Simulation summary

At the WC level, monoclinic Cu2CdSiS2Te2 in C2, monoclinic (remark: doubtful: it includes the strain energy of another functional's geometry) shows an enthalpy of formation of -0.30 eV/atom.
According to HSE06, tetragonal Y3Rh2Ag in P4/mmm, tetragonal (using the Sc3Rh2Ag cell parameters) has an electronic density of states near the Fermi level (within about 0.2 eV) of 0.354 states/eV per atom.
According to PBEsol, Zr4VWN6 in C2/m (remark: not the ground state) has an enthalpy of formation of -1.45 eV/atom.
At the PET-OMat-S (machine-learned potential) level, hexagonal Ca3BSbO3 in P63/mmc, hexagonal shows a bulk modulus B0 of 58 GPa.
According to rVV10, orthorhombic ordered Ba2Sb0.5As0.5 in Cmcm, orthorhombic has an electronic density of states near the Fermi level (within about 0.4 eV) of 0.689 states/eV per atom.
At the HSE06 level, anatase TiO2 (+1.6% biaxial strain parallel to (001)) shows a theoretical band gap of 3.40 eV. Experiment gives unstrained TiO2 (anatase, I41/amd) a band gap of 3.2 eV.
According to HSE06, rhombohedral LaAlO3 in R-3, rhombohedral has a theoretical lowest direct band-gap energy E_dir of 5.813 eV. Measurements on LaAlO3 (R-3c) find a band gap of 5.6 eV (single crystal, optical measurement).
At the HSE06 level, AlP in P42/mnm shows a theoretical band gap of 2.51 eV. As measured, AlP (F-43m) has a band gap of 2.4 eV (300 K).
According to r2SCAN, tetragonal Y4LaAl5 in P4/mmm, tetragonal has an enthalpy of formation of -0.45 eV/atom.
According to vdW-DF2, zinc-blende InN has a volume of 17.2 Å^3/atom. In the lab, InN (P63mc) shows a volume of 15.39 Å³/atom (diffraction).
According to r2SCAN, hexagonal SrPd2Al3 in P6/mmm, hexagonal (using the SrCu2Al3 cell parameters) has a min. optical phonon freq. at Γ (imag. as negative) of 110.1 cm-1.
According to r2SCAN+D3(BJ), orthorhombic In3AlNSb3 in Amm2, orthorhombic (+3% [010]/[001] shear strain) has an electronic density of states near the Fermi level (within about 0.2 eV) of 0.202 states/eV per atom, a strain energy of 1.905 meV/atom and a τ_shear of 0.761 GPa.